Simulation summary

Crystal & Space group & System & Theory & Result & experiment \\
\hline
Mg₆PtO₈ & #225 & - & r2SCAN+rVV10 & volumetric mass density 5.20 g cm⁻³; decomposition energy (negative if stable) -9 meV per atom; cohesive energy 5.23 eV per atom & - \\
HfBeBi & #166 & - & DFT-r2SCAN & incompressibility 41 GPa & - \\
CuAl2-type Ta₂Ni & - & - & DFT-r2SCAN & mean atomic volume 15.4 Å^3/atom & volume 15.55 Å³/atom (diffraction) \\
AgAuF₄ & #140 & - & DFT-HSE06 & computed minimum direct band gap 3.54 eV; computed band gap including spin-orbit coupling 3.45 eV; volumetric mass density 6.66 g cm⁻³; decomposition energy (negative if stable) -108 meV per atom & - \\
RbI7 & R3m & no spin & DFT-r2SCAN & mean atomic volume 77.9 Å^3/atom & - \\
LiCu₃TiS₄ & #215 & - & DFT-r2SCAN & mean atomic volume 18.2 Å^3/atom & - \\
RbHg₃ & #166 & - & DFT-r2SCAN & magnetic moment per atom 0.00 μB/atom & - \\
TlAgF₆ & #2 & - & a learned potential, on a structure that the potential relaxed and DFT didn't & mean atomic volume of the structure optimised with a machine-learned potential and not with DFT 14.70 Å^3/atom; E_f (MLIP energy and geometry, not DFT-relaxed) -1.349 eV per atom; energy relative to competing phases from a machine-learning potential, on a geometry optimized with the potential but not with DFT 36 meV per atom & - \\
Rb₂Fe₂O₅ & #129 & - & r2SCAN+U & volumetric mass density 4.14 g cm⁻³; N(E_F) 0.21 per eV per atom & - \\
MnCr₅O₁₆ & #14 & - & r2SCAN+U & mean atomic volume 13.7 Å^3/atom & - \\
BeAl2S4 & I-42m & - & r2SCAN+rVV10 & magnetic moment per atom 0.00 μB/atom & - \\
MnOsAs & #189 & - & DFT-r2SCAN & magnetic moment per atom 1.35 μB/atom & - \\
GdMg₃Ag₄ & #229 & - & DFT-r2SCAN & mean atomic volume 20.2 Å^3/atom & - \\
Sb₂SeS₂ & #4 & - & an optimally tuned hybrid with spin-orbit coupling & computed energy band gap 1.99 eV & Sb2SeS2 (alloy, Pnma): band gap 1.42 eV (film, optical transmission) \\
Cs₂AuICl₆ & #14 & - & r2SCAN+rVV10 & incompressibility 14 GPa & - \\
K₂HfSb₂ & #72 & - & DFT-PBE & volumetric mass density 4.08 g cm⁻³; decomposition energy (negative if stable) 22 meV per atom; cohesive energy 3.16 eV per atom & - \\
CsTlHgSe₂ & #26 & - & r2SCAN+rVV10 & computed energy band gap 1.02 eV & - \\
Ba2HfS4 & I4/mmm & - & r2SCAN+rVV10 & first-stage gravimetric sulfur release capacity 5.5 % & - \\
zinc blende CdO & - & - & DFT-HSE06 & computed minimum direct band gap 0.99 eV & CdO (rocksalt, Fm-3m): smallest direct gap 2.3 eV (optical band gap) \\
K₂NaIF₂ & #123 & - & DFT-r2SCAN & volumetric mass density 3.19 g cm⁻³; cohesive energy 3.47 eV per atom & - \\
rock-salt AgCl & Fm-3m & - & DD-r2SCANH with spin-orbit coupling & difference between the lowest direct and fundamental band gaps (E_dir − E_g) in DD-r2SCANH 2.28 eV & - \\
NpPd₂ & #227 & - & DFT-PBE & volumetric mass density 13.23 g cm⁻³; cohesive energy 4.53 eV per atom; N(E_F) 2.587 per eV per atom & - \\
CsBeAuS2 & Fmmm & - & HSEsol & mean atomic volume 24.1 Å^3/atom & - \\
MnSnF₄ & #109 & - & PBE, unrelaxed & PBE average altermagnetic splitting 0.054 eV; maximal altermagnetic spin-splitting energy at the GGA-PBE level 0.26 eV; largest on-site moment m_max in GGA-PBE 4.21 μ_B & - \\
NbMo₂O₈ & #8 & - & DFT-r2SCAN & volumetric mass density 4.50 g cm⁻³; decomposition energy (negative if stable) 35 meV per atom; cohesive energy 6.00 eV per atom; N(E_F) 0.11 per eV per atom & - \\
Sm2Ti2O7 & Fd-3m & - & DFT-r2SCAN & formation enthalpy -3.60 eV per atom & - \\
SbAsO₄ & #11 & - & DFT-PBE & computed minimum direct band gap 3.39 eV & - \\
Lu2CoMoO6 & P21/m & - & r2SCAN+U & formation enthalpy -2.80 eV per atom & - \\
Na₂TiF₆ & #150 & - & DFT-r2SCAN & magnetic moment per atom 0.00 μB/atom & - \\
NaN₃ & #12 & - & diffusion Monte Carlo on cohesion (with LDA's fixed nodes) & DMC atomization energy per atom 3.85 eV per atom & - \\
(P4NHS4)(NH3) & P1 & - & r2SCAN+D4 & magnetic moment per atom 0.00 μB/atom & - \\
ThVO₃ & #62 & - & r2SCAN+U & highest magnetic moment on any atom 2.08 μ_B; spontaneous magnetization 0.00 T; energy change from FM to the most stable non-FM ordering -43 meV per magnetic atom & - \\